Calculated properties

| formula | symmetry | system | experimental value | functional | remark | result |
|---|---|---|---|---|---|---|
| Ti2VSi2 | #127 | -1% strain applied along the [110] axis | - | DFT (PBEsol) | - | calculated band-gap energy 0.0 eV |
| CuAlCl4 | I-4 | - | CuAlCl4 (P-42c): optical gap = 4.39 eV (powder, diffuse reflectance) | hybrid DFT (HSE06) | - | calculated minimum direct energy gap 4.686 eV |
| Mg2HgZn2O5 | R3m | at 12 GPa | - | DFT (r2SCAN) | - | calculated band-gap energy 0.3 eV |
| Al5N4As | #119 | - | - | PET-OMat-S (machine-learned potential) | - | mean atomic volume 13 A^3/atom |
| CdZn5Se6 | #160 | constrained to the CdZn5S6 lattice | unstrained CdZn5Se6 (alloy, F-43m): band gap = 2.43 eV (295 K, free-exciton photoluminescence) | DD-RSH-CAM | - | calculated minimum direct energy gap 2.918 eV |
| VHf2NbC4 | #65 | - | - | DFT (LDA) | - | electronic DOS in a window of about ±0.2 eV centered on the Fermi energy 0.414 states/eV per atom |
| YSc2AlInN5 | Cm | - | - | r2SCAN+D3(BJ) | - | harmonic mean of the directional hole effective masses 0.710 m_e |
| AlCl3 | #167 | - | - | hybrid DFT (HSE06) | - | highest Γ-point phonon frequency of the simulation cell 365.6 cm-1 |
| InAl4Sb2P3 | Cm | - | - | r2SCAN+SOC | - | formation enthalpy -0.5 eV/atom |
| Ta2CoNi3 | #166 | - | - | DFT (PBEsol) | - | mean atomic volume 12 A^3/atom |
| Al3PSb2 | #119 | - | - | LMBJ | - | calculated minimum direct energy gap 1.427 eV |
| BSe | #42 | - | - | DFT (LDA) | - | calculated minimum direct energy gap 2.896 eV |
| Cu4TiTe4 | #121 | +0.75% strain applied along the [110] axis | - | DFT (r2SCAN) | - | ΔE vs. the undeformed cell 0.325 meV/atom; longitudinal stress in uniaxial tension (+) or compression (−) 0.579 GPa |
| ordered Mg1.5Zn0.5SiO4 | #166 | - | - | SevenNet-l3i5 (machine-learned potential) | without LO-TO splitting | highest optical phonon frequency at Γ 793 cm-1 |
| BiSbP2S2 | #1 | - | - | HSE06+D3(BJ) | doubtful: it includes the strain energy of another functional's geometry | mixing energy relative to SbPS and BiPS in the P1 structure 6.407 meV/atom |
| zinc-blende BP | #216 | -1.6% strain applied along the [001] axis | unstrained BP (F-43m): refractive index = 3.1 (at 589 nm) | HSE06+BSE | - | RI at 589 nm (incl. excitons) 3.221 |
| ordered Ba0.5Sr1.5MgAs2 | #8 | +0.75% strain applied along the [001] axis | - | DFT (r2SCAN) | - | a-axis length 16.66 Å; unit cell dimension b 4.461 Å; cell parameter along the c axis 8.071 Å; ρ 4.144 g/cc; nearest-neighbor distance averaged over all atoms 2.870 Å; shortest Ba–neighbor distance in the first coordination shell 3.167 Å |
| TiCoNiAl3 | #139 | - | - | DFT (PBEsol) | - | electronic DOS in a window of about ±0.4 eV centered on the Fermi energy 0.671 states/eV per atom; spin polarization near the Fermi level -2.46 %; Voigt–Reuss–Hill shear modulus 80.50 GPa; Hill Young's modulus EH 205.3 GPa; highest Γ-point phonon frequency of the simulation cell 373.5 cm-1; highest spin moment of any atom 0.315 Bohr magnetons |
| MgAcSiBr | #166 | - | - | vdW-DF2 | - | mean atomic volume 32 A^3/atom |
| SnSeTe | #164 | (0001) biaxial strain, ε = +1.5% | - | rVV10 | - | a-axis length 4.310 Å; cell parameter along the c axis 11.00 Å; ρ 6.103 g/cc; nearest-neighbor distance averaged over all atoms 3.003 Å; shortest Se–neighbor distance in the first coordination shell 2.943 Å; longest Se–neighbour distance in the first coordination sphere 3.284 Å |
| Ta5W4 | #164 | - | - | DFT (LDA) | - | electronic DOS in a window of about ±0.2 eV centered on the Fermi energy 0.747 states/eV per atom |
| TaNb5In2 | I4/mmm | - | - | hybrid DFT (HSE06) | - | mean atomic volume 19 A^3/atom |
| Na3Ag2AuF6 | #12 | - | - | DFT (r2SCAN) | without LO-TO splitting | highest optical phonon frequency at Γ 516 cm-1 |
| ZrVCr4 | #216 | - | - | hybrid DFT (HSE06) | - | electronic DOS in a window of about ±0.4 eV centered on the Fermi energy 0.452 states/eV per atom; Voigt–Reuss–Hill shear modulus 63.62 GPa; Hill Young's modulus EH 174.9 GPa; highest Γ-point phonon frequency of the simulation cell 408.5 cm-1; mixing energy relative to ZrCr2 and VCr2 in the Fd-3m structure 20.9 meV/atom; VRH Poisson's ratio 0.375 |
| LiZn2GaO4 | I-42m | - | - | mBJ | - | calculated band-gap energy 3.7 eV |
| zinc-blende ZnTe | - | +2.4% strain applied along the [001] axis | unstrained ZnTe (cubic, F-43m): band gap = 2.26 eV (300 K) | PBEsol+D3(BJ) | - | calculated minimum direct energy gap 1.512 eV |
| Al3PAsSb | #156 | - | - | AM05 | doubtful: it includes the strain energy of another functional's geometry | formation enthalpy -0.3 eV/atom |
| Gd3GaC | Pm-3m | - | - | DFT (PBEsol) | - | a-axis length 4.842 Å; ρ 8.097 g/cc; nearest-neighbor distance averaged over all atoms 2.621 Å |
| Zr2SnS6 | #12 | - | - | r2SCAN+D3(BJ) | - | mean nearest-neighbour (NN) distance of zirconium for a coordination number of 6 2.569 Å |
| ordered MgSnSe1.5Te0.5 | #8 | - | - | hybrid DFT (HSE06) | - | formation enthalpy -0.8 eV/atom |
| FePdCu2 | #99 | +1% strain applied along the [100] axis | - | EAM (force field) | - | mean atomic volume 13 A^3/atom |
| Lu2AlSn3O6 | #12 | - | - | MACE-MPA-0 (machine-learned potential) | - | frequency of the lowest Γ-point optical mode (negative values denote imaginary frequencies) 48.11 cm-1 |